According to r2SCAN meta-GGA, a (010) slab of Au6 Cr1 Pd2 in C2/m (t_film = 4.0 Å) (remark: not the ground state) has a work function Φ of 5.15 eV.
According to r2SCAN meta-GGA, a (100) slab of Al1 Ga3 N6 Sc2 in C2/m (t_film = 9.1 Å) has an EA of 2.85 eV.
According to r2SCAN meta-GGA, a (0001) slab of Al (aluminum) in R-3m (t_film = 14.0 Å) (remark: doubtful) has a DOS near EF (about ±0.2 eV) of 0.394 states/eV per atom.
At the GGA-PBEsol level, a (001) slab of TlCO2H (approximately 9 Å thick) shows an EA of 3.27 eV.
At the PET-MAD-S 1.6 (machine-learned potential) level, a (001) slab of Cu1 Ta1 in P4/nmm (t_film = 15.1 Å) shows a surface formation energy of 3.30 J/m2.
At the GGA-PBEsol level, Al1 Ge2 V8 in C2/m shows an elastic-constant Debye temperature TD of 499.0 K.
At the HSE06 hybrid DFT level, a Ta substitutional on Sr in Sr2SnO4 (strontium orthostannate) in Cmce (1 in every 8 substituted) shows a calculated largest energy gap near the Fermi level of 2.214 eV and a calculated gap between the highest occupied and lowest unoccupied levels of 0.000 eV. In the lab, undoped Sr2SnO4 (Cmce) shows an optical gap of 4.6 eV (roughly, at an unstated temperature, by optical absorption).
According to DFT-LDA, a (0001) slab of Rh3 Ru4 in P63/m (t_film = 4.3 Å) has a DOS near EF (about ±0.2 eV) of 1.423 states/eV per atom.
According to GGA-PBEsol, a (11-20) slab of Br6 Ca1 Cs1 Sb1 in P312 (t_film = 3.7 Å) has a surface formation energy of 0.18 J/m2.
According to HSE06 hybrid DFT, the (001) surface of ScMnGe in I4/mmm (13.4 Å film) (remark: doubtful: the cells may be in different spin or electronic states, so their differences needn't come from the stated change) has a DOS near EF (about ±0.2 eV) of 0.422 states/eV per atom, a degree of spin polarisation around EF of -3.64 % and a largest local spin magnetic moment μ_spin of 3.616 μ_B.
According to HSE06 hybrid DFT, Na2PdS2 in Cmc21 has a calculated largest energy gap near the Fermi level of 2.038 eV and a calculated gap between the highest occupied and lowest unoccupied levels of 2.038 eV.
At the r2SCAN meta-GGA level, Au2 In1 Sn1 in Pmmn shows a DOS near EF (about ±0.2 eV) of 0.317 states/eV per atom.
According to HSE06 hybrid DFT, Cd4 Mg1 S3 Se2 in Cm has a mean atomic volume of 26.3 A^3/atom.
According to BEEF-vdW, a Cd substitutional on Al (site 1 of 2) in ordered Ga0.25Al0.75As in I-42m (1 in every 12 substituted) has a calculated largest energy gap near the Fermi level of 0.997 eV and a calculated gap between the highest occupied and lowest unoccupied levels of 0.000 eV. When undoped Ga0.25Al0.75As (alloy, F-43m) is measured, the band gap is 2.0 eV (300 K, indirect, Schottky barrier photoresponse).
At the GGA-PBEsol level, a Sc substitutional on Cr in C40 chromium disilicide in P6222 (1 in every 9 substituted) (remark: doubtful: the moment doesn't fit the electron count, so bands are partly filled on this k-mesh) shows a calculated gap between the highest occupied and lowest unoccupied levels of 0.000 eV.
According to HSE06 hybrid DFT, a neutral vacant Na site in a sheet of Na2PdCl6 (sodium hexachloropalladate) (calculated in a cell of 36 atoms) has a calculated largest energy gap near the Fermi level of 2.576 eV, a calculated gap between the highest occupied and lowest unoccupied levels of 0.141 eV, a net spin magnetization integrated over the cell of 1 μ_B and a largest local spin magnetic moment μ_spin of 0.162 μ_B.